In experiments on ZrO2 (tetragonal, P42/nmc), the smallest direct gap is 5.87 eV (film, nanostructure, 5 nm layers in Al2O3 nanolaminate, Al2O3 absorption subtracted, optical transmission and reflection). We ran PBE0 on ZrO2 in No. 137 and found that its calculated smallest valence-to-conduction band separation at the same k-point is 6.59 eV.

We ran HSE06, corrected for spin-orbit coupling on Sr3Ga3TaSi2O14 in P321 and found that its formation energy from the elements is -2.8 eV per atom.

Experimentally, CsCl (Pm-3m) has a formation enthalpy of -443.1 kJ/mol (298.15 K, evaluated thermochemical data). We ran rVV10 on alpha-CsCl in Pm-3m and found that its formation energy from the elements is -2.2 eV per atom.

Experiment gives AgF (Fm-3m) a zone-centre TO phonon of 176 cm⁻¹ (low temperature). When rock-salt AgF in No. 225 is calculated with r2SCAN+rVV10, the transverse optical phonon frequency at the Γ point is 206 cm⁻¹.

Measurements on AgBr (Fm-3m) find a zone-centre TO phonon of 2.37 THz (NaCl structure). When rock-salt AgBr is calculated with r2SCANh, the transverse optical phonon frequency at the Γ point is 80.9 cm⁻¹.

In the lab, Fe4Al13 (C2/m) shows a = 15.495, b = 8.084, c = 12.491 Å (monoclinic, powder XRD, on the paper's own axes). We ran HSE06 hybrid DFT on theta-Fe4Al13 in C2/m and found that its unit-cell parameter a is 15.559 Å, its b-axis lattice constant is 8.131 Å, its unit-cell parameter c is 12.531 Å and its lattice parameter β is 107.44 °.

When CdS (P63mc) is measured, the shear modulus is 15 GPa, the Young's modulus is 45 GPa, the Poisson's ratio is 0.364 (isotropic average of measured elastic constants), the C11 is 83.1 GPa (greenockite, single crystal, 298 K, constant electric field), the C12 is 52.08 GPa (wurtzite, single crystal, 300 K, adiabatic) and the C13 is 46.38 GPa (hexagonal, single crystal). When wurtzite CdS in No. 186 is calculated with HSEsol, the shear modulus (isotropic average) is 18.8 GPa, the aggregate Young's modulus is 51.4 GPa, the isotropic Poisson ratio ν is 0.368, the elastic stiffness constant C11 is 91.7 GPa, the elastic stiffness constant C12 is 55.2 GPa and the elastic stiffness constant C13 is 47.8 GPa.

When modified-fluorite RuO2 is calculated with HSEsol, the spin moment of ruthenium is 1.01 Bohr magnetons.